SrMn2As2 (I4/mmm, #139) | r²SCAN | mass per unit volume: 5.28 g/cm³ | signed distance to the hull of all other phases (positive above): -117 meV per atom | crystal binding energy relative to isolated atoms: 3.72 eV atom⁻¹
wurtz-kesterite Li2ZnSnS4 | r²SCAN | formation energy per atom: -1.1 eV atom⁻¹
VS (P63/mmc) | HSE | theoretical Eg^dir: 2.76 eV
TlScS2 (P63/mmc) | r²SCAN | formation energy per atom: -1.6 eV atom⁻¹
Fe7Ni5 (P4/mmm, #123) | r²SCAN | mass per unit volume: 8.37 g/cm³ | signed distance to the hull of all other phases (positive above): 25 meV per atom | crystal binding energy relative to isolated atoms: 4.73 eV atom⁻¹ | DOS at EF: 0.70 per eV per atom
sulvanite Cu3NbS4 | a learned potential, at 300 K with vibrations, on a structure that the potential relaxed and DFT didn't | MLIP atomic volume at 300 K with phonon contributions: 20.73 Å³ per atom [experiment: volume = 20.80 Å³/atom (294 K, diffraction)]
Hf3GeO8 (1 0 5) surface (I-42m, #121) | r²SCAN | surface energy: 1.7 J/m²
Sr3Sc2O6 (I4/mmm, #139) | diffusion Monte Carlo on cohesion (with LDA's fixed nodes, against r2SCAN) | DMC correction to E_coh: -0.10 eV atom⁻¹
BaIn2Te2S2 (Cccm, #66) | r2SCAN+rVV10 | total magnetic moment per atom: 0.0 μB/atom
anti-Ruddlesden-Popper Ba4Bi2O | r2SCAN+rVV10 | incompressibility: 37 GPa
grattarolaite (Fe3O3(PO4)) (R3m, #160), double counting: following, bands: pbesol, kelvin: 600 | PBEsol+DMFT at 600 K with no U on the anions, paramagnetic | energy gap from paramagnetic DMFT: 3.4 eV | largest long-lived local moment along one axis in paramagnetic DMFT: 4.62 μB | largest equal-time local moment along one axis in DMFT: 4.66 μB
half-Heusler TiRhSb | the relaxation of a second structure type (r2SCAN) | change in DFT band gap on transformation to the PbFCl-type structure: -0.94 eV | volume change on transformation to the PbFCl-type structure: -6.7 %